Computed values

ZrPdAuZn (#129)
functional: PBE
energy of formation: -0.6 eV/atom

BaPb2TeO6 (#146)
functional: r2SCANh
energy of formation: -1.6 eV/atom

Ca2Rh2CuSi3 (#38)
functional: r2SCAN
energy of formation: -0.8 eV/atom

SrYbHf2O6 (R3)
functional: r2SCAN+rVV10
energy of formation: -3.7 eV/atom

SrVMnB6 (#44)
functional: r2SCAN
energy of formation: -0.5 eV/atom

Ca2BN2(N3) (#166)
functional: r2SCAN
energy of formation: -0.9 eV/atom

LuI2 (#164)
functional: r2SCAN+rVV10
energy of formation: -1.2 eV/atom

LiNbN2 (Pnma)
functional: r2SCAN+rVV10
energy of formation: -1.2 eV/atom

Ce2Cd2Ga6Sb9 (#164)
functional: PBE
energy of formation: -0.3 eV/atom

Li2Gd3Mg13Ru2 (P4/mmm)
functional: r2SCAN
energy of formation: -0.1 eV/atom

lutetium sesquioxide (#51)
functional: PBE
energy of formation: -3.4 eV/atom
measured: Lu2O3 (Ia-3): formation enthalpy -1878 kJ/mol (powder, 298 K, combustion calorimetry)

LuMg2TaO6 (#146)
functional: HSE06
energy of formation: -3.1 eV/atom

BaScS2Cl (#62)
functional: r2SCAN+rVV10
energy of formation: -2.5 eV/atom

Fe7Rh2Pd3 (#115)
functional: r2SCAN
energy of formation: -0.1 eV/atom

Pt2ZnP (#31)
functional: r2SCAN
energy of formation: -0.5 eV/atom

ZrPd2Zn (#225)
functional: r2SCAN
energy of formation: -0.7 eV/atom

Cs2AgCuO4 (#38)
functional: r2SCAN+rVV10
energy of formation: -1.0 eV/atom

LiSc3Mg3Si2 (P-62m)
functional: PBE
energy of formation: -0.4 eV/atom

Lu2MnCrO7 (#74)
functional: r2SCAN+U
energy of formation: -2.9 eV/atom

Pd2Au7P (#63)
functional: r2SCAN
energy of formation: -0.1 eV/atom

BaSn2Cl6 (#12)
functional: optB86b-vdW
energy of formation: -1.7 eV/atom

NaTa(BO3)2 (#148)
functional: HSE06
energy of formation: -2.6 eV/atom

La2Ta2N5F (#8)
functional: r2SCANh
energy of formation: -2.0 eV/atom

Ac2ZrTiO6 (#14)
functional: r2SCAN
energy of formation: -3.5 eV/atom

Ti3Ru (#223)
functional: PBE
energy of formation: -0.3 eV/atom

YPaPt2 (#51)
functional: r2SCAN
energy of formation: -1.2 eV/atom

ZnTa2O6 (P312)
functional: r2SCAN+rVV10
energy of formation: -2.8 eV/atom

Sr2Pt (#29)
functional: PBE
energy of formation: -0.7 eV/atom

Sr2Ni2GeP (#62)
functional: r2SCAN+rVV10
energy of formation: -0.6 eV/atom

Ti5Si3O (#193)
functional: r2SCAN
energy of formation: -1.3 eV/atom

Na2RhP (#129)
functional: r2SCAN
energy of formation: -0.5 eV/atom

Ca2MnSbO6 (#2)
functional: r2SCAN+U+rVV10
energy of formation: -2.6 eV/atom